{"compound": "YAgS2", "space_group": "P2/m", "method": "DFT (r2SCAN)", "lowest optical-branch frequency at the BZ center (negative for an imaginary mode) [cm⁻¹]": 29.07}
{"compound": "TaRu5Si4", "space_group": "P4/mmm", "system": "+0.75% biaxial strain parallel to (110)", "method": "DFT (r2SCAN)", "volume per atom [Å³ per atom]": 13.1}
{"compound": "ordered GaP0.25Sb0.75", "space_group": "Cm", "system": "(001) biaxial strain, ε_∥ = -2.4%, ε_⊥ = 0", "method": "DFT (PBEsol)", "mean density of states in a window of roughly ±0.2 eV centred on E_F [states/eV per atom]": 0.036, "E_strain [meV atom⁻¹]": 13.50, "mean in-plane normal stress in the tension-positive convention [GPa]": -3.626}
{"compound": "SrIn2O4", "space_group": "C2", "method": "DD-RSH-CAM", "computed smallest valence-to-conduction band gap at the same k-point [eV]": 4.044, "experiment": "SrIn2O4 (Pnma): optical gap 3.8 eV (from a Tauc plot, at an unstated temperature, by diffuse reflectance, on a powder)"}
{"compound": "WAlS4", "space_group": "Cmmm", "method": "r²SCAN+SOC", "computed bandgap [eV]": 0.00}
{"compound": "CaSnO3", "space_group": "R-3", "system": "-3% strain along [11-20], no Poisson relaxation", "method": "rigid-ion Morse (force field)", "remark": "without LO-TO splitting", "highest Γ-point phonon frequency [cm⁻¹]": 761}
{"compound": "Sn3ZnO4", "space_group": "Amm2", "method": "HSE06+D3", "lowest optical-branch frequency at the BZ center (negative for an imaginary mode) [cm⁻¹]": 75.96}
{"compound": "NiCuSb2", "space_group": "P-3m1", "system": "+1% biaxial strain parallel to (11-20)", "method": "optB88-vdW", "mean density of states in a window of roughly ±0.2 eV centred on E_F [states/eV per atom]": 0.381, "mean magnitude of the group velocity on the Fermi surface [10⁵ m/s]": 7.348}
{"compound": "MoN", "space_group": "P63/mmc", "system": "+2.4% biaxial strain parallel to (10-10)", "method": "DFT (r2SCAN)", "remark": "without LO-TO splitting", "highest Γ-point phonon frequency [cm⁻¹]": 561}
{"compound": "Lu6As2PSb3", "space_group": "C2/m", "method": "DFT (r2SCAN)", "volume per atom [Å³ per atom]": 25.0}
{"compound": "Ba2AuAs", "space_group": "Fm-3m", "method": "hybrid DFT (HSE06)", "computed smallest valence-to-conduction band gap at the same k-point [eV]": 1.246}
{"compound": "ordered Mg0.25Cd0.75S0.5Se0.5", "space_group": "R3m", "method": "DFT (LDA)", "volume per atom [Å³ per atom]": 25.5}
{"compound": "Sr2CoO3", "space_group": "Immm", "method": "CHGNet 0.3.0 (machine-learned potential)", "polycrystalline shear modulus in the Voigt-Reuss-Hill approximation [GPa]": 31.14, "Young's modulus (Voigt–Reuss–Hill average) [GPa]": 81.09, "Poisson's ratio (Hill)": 0.302, "longitudinal acoustic velocity (polycrystalline average) [km/s]": 4.610, "v_t (polycrystal) [km/s]": 2.454, "Debye temperature from elastic wave velocities [K]": 330.2}
{"compound": "MgAu2Sn", "space_group": "P4/mmm", "method": "rSCAN", "mean density of states in a window of roughly ±0.2 eV centred on E_F [states/eV per atom]": 0.316}
{"compound": "V5Ir", "space_group": "Cmmm", "method": "DFT (r2SCAN)", "lowest optical-branch frequency at the BZ center (negative for an imaginary mode) [cm⁻¹]": 175.8}
{"compound": "Ca2AgGa", "space_group": "Fm-3m", "method": "DFT (PBEsol)", "Debye temperature from elastic wave velocities [K]": 258.4}
{"compound": "MgScTiCSn", "space_group": "Pmmm", "system": "uniaxially strained by +1.5% along [010]", "method": "DFT (r2SCAN)", "remark": "without LO-TO splitting", "highest Γ-point phonon frequency [cm⁻¹]": 567}
{"compound": "CsLiTeCl6", "space_group": "P312", "method": "GW (G0W0@HSE06)", "computed bandgap [eV]": 5.38}
{"compound": "AgPdSn", "space_group": "R-3m", "method": "PET-OMAD-S (machine-learned potential)", "volume per atom [Å³ per atom]": 19.8}
{"compound": "ordered Cd0.2Hg0.4Zn0.4S", "space_group": "R3m", "method": "PET-OMAD-S (machine-learned potential)", "polycrystalline shear modulus in the Voigt-Reuss-Hill approximation [GPa]": 20.13, "Young's modulus (Voigt–Reuss–Hill average) [GPa]": 54.61, "elastic modulus C11 [GPa]": 86.02, "elastic modulus C12 [GPa]": 49.04, "elastic modulus C13 [GPa]": 46.51, "elastic modulus C33 [GPa]": 118.5}
{"compound": "ScInS2", "space_group": "R-3m", "method": "TM", "electron effective mass m* [mₑ]": 0.81}
{"compound": "Sc2RuIr", "space_group": "P4/mmm", "method": "HSEsol", "mean density of states in a window of roughly ±0.2 eV centred on E_F [states/eV per atom]": 0.349, "mean magnitude of the group velocity on the Fermi surface [10⁵ m/s]": 8.147}
{"compound": "Ba2CaMoO6", "space_group": "C2/m", "method": "SevenNet-0+D3(BJ) (machine-learned potential)", "lowest optical-branch frequency at the BZ center (negative for an imaginary mode) [cm⁻¹]": 35.16}
{"compound": "RbGaC2O6", "space_group": "R-3", "system": "fixed RbAlC2O6 cell", "method": "DFT (r2SCAN)", "lowest optical-branch frequency at the BZ center (negative for an imaginary mode) [cm⁻¹]": 90.05, "ε_∞ (isotropic average)": 2.656, "polarization-averaged long-wavelength refractive index": 1.630, "n_e − n_o": -0.190}
{"compound": "ScRhNi2", "space_group": "P4/mmm", "system": "fixed ScRhPt2 cell", "method": "MS-B86bl", "mean density of states in a window of roughly ±0.2 eV centred on E_F [states/eV per atom]": 0.773, "mean magnitude of the group velocity on the Fermi surface [10⁵ m/s]": 3.284, "spin polarisation near the Fermi level [%]": -36.30, "maximum spin magnetic moment on a single atom [Bohr magnetons]": 0.608}
{"compound": "CaMg3", "space_group": "Fm-3m", "method": "DFT (r2SCAN)", "elastic modulus C44 [GPa]": 32.17, "Poisson's ratio (Hill)": 0.254, "longitudinal acoustic velocity (polycrystalline average) [km/s]": 5.657, "v_t (polycrystal) [km/s]": 3.249, "Debye temperature from elastic wave velocities [K]": 363.3}
{"compound": "PdAu2InSb2", "space_group": "P-4m2", "method": "DFT (PBEsol)", "ρλ product along [001] [10⁻¹⁶ Ω m²]": 19.78}
{"compound": "MgYZn2Hg", "space_group": "I-4m2", "method": "SCAN", "remark": "doubtful: it includes the strain energy of another functional's geometry", "E_form [eV/atom]": -0.42}
{"compound": "TaWNbRu", "space_group": "F-43m", "method": "DFT (LDA)", "lowest optical-branch frequency at the BZ center (negative for an imaginary mode) [cm⁻¹]": 148.8}
{"compound": "Ti3Cu2", "space_group": "I4/mmm", "system": "at 2 gigapascals", "method": "optPBE-vdW", "mean density of states in a window of roughly ±0.2 eV centred on E_F [states/eV per atom]": 1.087}
{"compound": "Ni2AuSi", "space_group": "P4/mmm", "method": "hybrid DFT (HSE06)", "elastic modulus C13 [GPa]": 190.9, "elastic modulus C33 [GPa]": 241.9, "elastic modulus C44 [GPa]": 103.2, "Poisson's ratio (Hill)": 0.377, "longitudinal acoustic velocity (polycrystalline average) [km/s]": 4.856, "v_t (polycrystal) [km/s]": 2.161}
{"compound": "CaYAu2Ge2", "space_group": "P-3m1", "method": "HSEsol", "lowest optical-branch frequency at the BZ center (negative for an imaginary mode) [cm⁻¹]": -48.93}